[PBEsol] PtCu3 in P-6m2: formation enthalpy = 0.0 eV/atom [experimental value: PtCu3 (Pm-3m): formation enthalpy = -43.19 kJ/mol, or -0.1119 eV/atom (powder, direct synthesis calorimetry)]
[PBE] orthorhombic Co2PtNi in No. 47: net magnetic moment μ = 1.1 μB/atom
[r²SCAN+rVV10] MnSeO4 in Ama2: largest atomic spin magnetic moment = 2.556 μB [experimental value: MnSeO4 (CuSO4 type, Pnma): ordered moment = 5 μB (for Mn, neutron diffraction)]
[PBE+D3(BJ)] tetragonal SnZnO2 in No. 99: calculated band gap Eg = 1.5 eV